A neutral Cu vacancy in SrLuCuS3 (Cmcm) (36-atom cell, from the pure elements) was studied in PET-OMat-S+D3(BJ) (machine-learned potential), where its defect formation enthalpy ΔH_f equals 0.43 eV.

Within r²SCAN, Ta2WMoSi8 (Cmm2) is found to have a heat of formation of -0.37 eV per atom.

rutile rhodium dioxide was studied in WC, where its DOS near E_F (about ±0.4 eV) equals 0.591 states/eV per atom.

Oxygen on the fluorine site in cubic strontium fluoride (sublattice concentration 1/16) was studied in GGA-PBEsol, where its calculated largest energy gap near the Fermi level equals 5.414 eV and its calculated E_LUMO − E_HOMO equals 0.000 eV.

Within GGA-PBEsol, MoTaC2 (P-6m2, #187) is found to have a lowest optical-branch frequency at the BZ center (negative for an imaginary mode) of 160.7 cm^-1.

In the lab, ZrP2 (Pnma) shows a = 6.493, b = 3.512, c = 8.743 Å (distorted PbCl2 type, orthorhombic, Pnma setting, powder XRD, on the paper's own axes). ZrP2 (Pnma) was studied in GGA-PBE, where its cell parameter a equals 6.504 Å, its cell parameter along the b axis equals 3.521 Å and its c equals 8.804 Å.

Within DFT-LDA, a sheet of FeI2 (P-3m1) (2 layers) is found to have an energy of cleavage of 0.22 J m-2.

Within r2SCAN+rVV10, a sheet of LaI2 (I4/mmm) (2 layers) is found to have a DOS near E_F (about ±0.2 eV) of 0.359 states/eV per atom.